Calculated properties

rVV10 run on h-BN (P63/mmc), +1.5% shear strain between [11-20] and [1-100] finished: total energy per atom referenced to zero strain = 2.157 meV atom⁻¹, shearing stress = 5.082 GPa
r2SCAN meta-GGA run on HfTi3C2N2 (Pmmm) finished: heat of formation = -1.5 eV per atom
vdW-DF-C09 run on rhombohedral Bi2Te3 (R-3m), -3.6% uniaxial strain along [1-100] finished: lowest zone-centre optic mode frequency (negative when imaginary) = 42.21 cm^-1
vdW-DF2 run on Ca2SeTe (P4/mmm) finished: theoretical bandgap = 1.9 eV
LMBJ run on Sn2O3 (C2/m), -1% biaxial strain in the (001) plane finished: theoretical bandgap = 2.0 eV
r2SCAN+rVV10 run on Al3BP4 (R3m), on the lattice of Al3BAs4 finished: theoretical bandgap = 1.1 eV
HSE06 hybrid DFT run on V5Pd (Cmmm), -0.75% uniaxial strain along [001] finished: cell volume per atom = 13 Å3/atom
PET-MAD-S 1.6 (machine-learned potential) run on ScGa2 (P6/mmm) (remark: without LO-TO splitting) finished: highest-frequency Γ mode without LO–TO splitting = 260 cm^-1
r2SCAN meta-GGA run on RaAuTeF (P4/nmm) finished: theoretical minimum vertical band gap = 0.570 eV
DFT (PBEsol) run on CaCd2C3N6 (C2/m) (remark: doubtful: it relaxed to a cell whose proportions differ from the given one's by over 8%) finished: bulk modulus B = 89 GPa
optB88-vdW run on BaAgAl3 (I4mm) finished: heat of formation = -0.3 eV per atom
SevenNet-0 (machine-learned potential) run on Nb2TaMo (Fm-3m) (remark: without LO-TO splitting) finished: highest-frequency Γ mode without LO–TO splitting = 116 cm^-1
MACE-MPA-0+D3(BJ) (machine-learned potential) run on Li2SnGeBr6 (R3) finished: c44 = 9.77 GPa, ν (Hill average) = 0.316, longitudinal sound velocity vl (polycrystalline) = 2.741 km/s, isotropic aggregate VS = 1.422 km/s, Debye temperature (elastic) = 157.0 K
AM05 run on B4N3P (Cm) (remark: doubtful: it includes the strain energy of another functional's geometry) finished: heat of formation = -0.8 eV per atom
DFT (PBEsol) run on La3YSe6 (P3m1) finished: static k value = 21
DFT-LDA run on Ba2N (P4/nmm) finished: cell volume per atom = 41 Å3/atom [measured: Ba2N (R-3m): volume 35.03 Å³/atom (293 K, diffraction)]
HSE06 hybrid DFT run on Zr3Ti2Cu (P4/mmm) finished: theoretical bandgap = 0.0 eV
vdW-DF2 run on CaMg2CdO4 (Cmmm), -1.5% biaxial strain in the (001) plane finished: theoretical minimum vertical band gap = 2.697 eV
HSE06 hybrid DFT run on TiGeO4 (I-4m2) finished: theoretical bandgap = 4.0 eV
r2SCAN meta-GGA run on Cu5As (Cmmm) finished: lowest zone-centre optic mode frequency (negative when imaginary) = 101.7 cm^-1
r2SCAN meta-GGA run on In4BSb5 (Imm2), -0.5% biaxial strain in the (001) plane finished: longest In–X distance (X = first-shell neighbor) = 2.847 Å, perpendicular strain ε⊥ along the (001) normal = 0.474 %
PET-MAD-S 1.6 (machine-learned potential) run on Zn4SSeTe2 (P-42m) finished: heat of formation = -0.7 eV per atom
GFN1-xTB (tight binding) run on CV2 (P-3m1), +5.4% shear strain between [0001] and [1-100] (remark: without LO-TO splitting) finished: highest-frequency Γ mode without LO–TO splitting = 431 cm^-1
HSE06 hybrid DFT run on ZnB2O4 (C2/c) finished: heat of formation = -2.2 eV per atom